Calculated properties

Task: estimate the PBE result for Sn2CGe in R3m.
Answer: density of states N(E) averaged over approximately EF ± 0.2 eV 0.190 states/eV per atom and ⟨vF⟩ 4.474 10⁵ m/s

Q: What does PBE give for diamond-cubic Ge in Fd-3m?
A: The compression modulus is 59 GPa.
Experimentally, it has a bulk modulus of 77.2 GPa (diamond, 298 K).

Task: estimate the SCAN result for a (100)-oriented surface of ordered Ge0.5Si0.5O2 in Cmmm (15.2 Å slab).
Answer: VBM depth below vacuum 8.4 eV

Q: What does PBEsol give for a V_Cd^0 center (site 5 of 5) in Cd5ZnSSe5 in Pm (supercell size: 24 atoms, reference: pure elements) (remark: doubtful: the cell isn't fully relaxed)?
A: The defect formation energy is 3.2 eV.

Q: What does r2SCAN give for a V_In^0 center in NaCl-type indium monophosphide (32-atom supercell, In-rich conditions)?
A: The defect formation energy is 2.3 eV.

Task: estimate the PBEsol result for a (10-10)-oriented film of intermetallic NaHg2 (about 14 Å thick, with silver in place of the outermost mercury).
Answer: work function 4.0 eV

Task: estimate the HSE06 result for a (11-20)-oriented surface of MgHg2STe2 in P3m1 (6.7 Å slab).
Answer: calculated Eg 1.8 eV

Q: What does PBE give for a (010)-oriented surface of pyrite palladium diselenide (6.3 Å slab)?
A: The work function is 5.0 eV.
In experiments on PdSe2 (puckered pentagonal layered, Pbca), the work function is 4.88 eV (film, 20 layers, Kelvin probe force microscopy).

Q: What does PBE give for the (11-20) surface of InAlAsSb in R3m (6.6 Å film)?
A: The average nearest-neighbour interatomic distance is 2.570 Å, the film thickness t from the outermost nuclear positions is 4.934 Å and the min. internuclear distance is 2.440 Å.

Q: What does HSE06@PBE give for MgCdZnS3 in P3m1?
A: The calculated maximum gap around the Fermi energy is 2.791 eV and the calculated ε(lowest unoccupied) − ε(highest occupied) is 2.791 eV.

Task: estimate the PBEsol result for the (010) surface of NaLiH4N2 in Fdd2 (10.5 Å film).
Answer: film thickness t from the outermost nuclear positions 10.67 Å and min. internuclear distance 1.030 Å

Task: estimate the PBEsol result for a neutral O vacancy (next to 2 Nb) in Ba2FeNbO6 in P4/mmm (30-atom cell) (remark: not the ground state).
Answer: mean outward displacement of first-shell atoms from the defect site 0.144 Å and maximum host-atom displacement 0.279 Å